Simulation summary

In experiments on Ba2FeMoO6 (Fm-3m), the saturation moment per atom is 0.372 μB (polycrystal, 10 K, SQUID magnetometry). With LDA (VWN), we obtain for double perovskite Ba2FeMoO6 (space group Fm-3m) a net magnetization of 0.40 μB/atom.
With GGA-PBEsol, we obtain for Pb2CrWO6 (space group Fm-3m) a net magnetization of 0.20 μB/atom.
Calculations on CuTiO3 (space group P-1) with mTASK yield a net magnetization of 0.00 μB/atom.
Calculations on Ba₃IrO₆ (space group #12) (-1.2% biaxial strain in the (010) plane) with mBEEF yield a net magnetization of 0.30 μB/atom.
With r²SCAN, we obtain for HoBi₂O₄Cl (space group #123) a net magnetization of 0.50 μB/atom.
Calculations on BaMoPO₆ (space group #149) with PBEsol+SOC yield a net magnetization of 0.11 μB/atom.
Calculations on PtNi₄ (space group #87) (+1.6% biaxial strain in the (001) plane) with MS2 yield a net magnetization of 0.73 μB/atom.
Calculations on Y₂Fe₂O₅ (space group #84) with optB88-vdW yield a net magnetization of 0.44 μB/atom.
Calculations on CoPtAl₂ (space group #4) (-1.5% uniaxial strain along [100]) with HSE yield a net magnetization of 0.29 μB/atom.
Calculations on wolframite-type nickel molybdate (spins 120° spiral) with GGA-PBEsol yield a net magnetization of 0.00 μB/atom.
With r²SCAN, we obtain for Fe6CN2 (space group P-31m) (at 15 GPa) a net magnetization of 1.56 μB/atom.
Calculations on Fe4Ni2InGa (space group P-4m2) with GGA-PBEsol yield a net magnetization of 1.22 μB/atom.
Calculations on Y₃MnAl₃Pb₂ (space group #189) with MS2 yield a net magnetization of 0.28 μB/atom.
With GGA-PBEsol, we obtain for Fe3Pd (space group Immm) a net magnetization of 2.10 μB/atom.
Calculations on TiCo₈ (space group #139) (-2.4% uniaxial strain along [001]) with GGA-PBEsol yield a net magnetization of 1.15 μB/atom.
Experimentally, Fe (fcc, Fm-3m) has a saturation moment per atom of 2.5 μB (film, metastable fcc, epitaxial, high-spin, lattice constant 3.65 A). Calculations on fcc Fe (space group Fm-3m) (-1.5% uniaxial strain along [110]) with MS-B86bl yield a net magnetization of 2.65 μB/atom.
Calculations on MoPt3 (space group Pm-3m) with r²SCAN yield a net magnetization of 0.53 μB/atom.
With r2SCAN+SOC, we obtain for Fe₅Ga (space group #123) a net magnetization of 2.17 μB/atom.
With MGGAC, we obtain for Fe5PtCoNi3 (space group P4mm) a net magnetization of 1.88 μB/atom.
Calculations on MnZn₁₂ (space group #204) (on the lattice of MnAl12) with OFR2 yield a net magnetization of 0.25 μB/atom.
In the lab, EuSe2 (tetragonal, I4/mcm) shows a saturation moment per atom of 2.333 μB (single crystal, in a saturating field, 2 K, isothermal magnetisation). Calculations on europium diselenide (space group #129) with OFR2 yield a net magnetization of 2.11 μB/atom.
Calculations on Fe₂Pt₂CuNi₂ (space group #12) with r²SCAN yield a net magnetization of 1.15 μB/atom.
Calculations on CrMn₂Co (space group #225) (+0.8% biaxial strain in the (110) plane) with DFT-LDA (remark: doubtful) yield a net magnetization of 1.16 μB/atom.
Calculations on Ba₂PdNiSb₂ (space group #187) with v2-sregTM yield a net magnetization of 0.06 μB/atom.